Calculated properties

formula & space group & system & experimental value & theory & remark & result \\
\hline
Ta$_3$B$_4$ & Immm & point defect N$_{B}$ (9-fold site), site fraction 1/20 & - & r²SCAN & - & unit-cell parameter a 3.129 angstrom; b-axis lattice constant 3.257 angstrom; c 14.27 angstrom; average bond length at the dopant site (2 nearest neighbors) 2.057 angstrom; relative variation of the volume per atom 0.793 % \\
Cd$_3$S$_2$Se & Imm2 & (010) face, d$_{slab}$ = 12.6 Å & - & SCAN & - & ionisation energy 6.05 eV \\
Ti$_2$CN & R-3m & - & - & PET-OMAD-S (machine-learned potential) & - & volume per atom 9.6 Å^3/atom \\
HfSnO$_4$ & I4$_1$md & (110) face, d$_{slab}$ = 7.3 Å & - & DFT-LDA & - & calculated E$_g$^dir 2.269 eV \\
Ge3Si3N8 & P-6 & neutral N vacancy (next to 3 Si), 28-atom cell & - & HSEsol & doubtful & total spin moment m$_s$ of the cell 1 μ_B \\
TiPtSi2 & Pmn21 & - & - & LDA+SOC & - & N(E) within ~0.2 eV of E$_F$ 0.437 states/eV per atom \\
Fe3Ni2 & R-3m & (10-11) surface, 9.9 Å film & - & WC & - & magnetic moment 1.91 Bohr magnetons per atom \\
ordered Ba$_{0.5}$Sr$_{0.5}$O & C2/m & neutral point defect Sr$_{Ba}$, -3.6% equibiaxial strain in (11-20) ∥ cubic {110}, supercell size: 36 atoms & - & HSE06@PBE & - & calculated maximum gap around the Fermi energy 3.913 eV; calculated electronic gap between occupied and empty levels 3.913 eV \\
GaIn$_2$P$_2$Sb & P3m1 & (11-20) face, d$_{slab}$ = 6.4 Å & - & r²SCAN & doubtful: it includes the strain energy of another functional's geometry & surface energy 0.53 J/m^2 \\
Y$_2$O$_3$ (yttrium oxide) & R-3c & point defect Cl$_{O}$, site fraction 1/18 & - & DFT-LDA & - & unit-cell parameter a 5.756 angstrom; c 15.13 angstrom; average bond length at the dopant site (4 nearest neighbors) 2.676 angstrom; relative variation of the volume per atom 3.843 % \\
α-LiGaO2 & R-3m & (11-20) surface, 8.7 Å film & - & GGA-PBE & - & EA 3.31 eV \\
CrB-type calcium monosilicide & Cmcm & - & formation enthalpy = -99.21 kJ/mol (powder, 298 K, Knudsen effusion mass spectrometry and microbalance) & PET-OMat-S (machine-learned potential) & - & E$_f$ -0.54 eV atom⁻¹ \\
body-centered cubic molybdenum & - & (001) face, d$_{slab}$ = 11.0 Å & - & SCAN & - & N(E) within ~0.2 eV of E$_F$ 0.918 states/eV per atom \\
NaZnAs & P4/nmm & Cu substituting for Zn, 1 in 8 & - & SevenNet-l3i5 (machine-learned potential) & - & substitutional energy 0.41 eV \\
Pt2Si & P-62m & - & Pt2Si (I4/mmm): formation enthalpy = -190 kJ/mol (298.15 K, calorimetry) & GGA-PBEsol & - & E$_f$ -0.67 eV atom⁻¹ \\
ordered Cd$_{0.5}$Zn$_{0.5}$O & P3m1 & (11-20) face, d$_{slab}$ = 13.5 Å & - & GGA-PBEsol & - & calculated E$_g$^dir 0.516 eV \\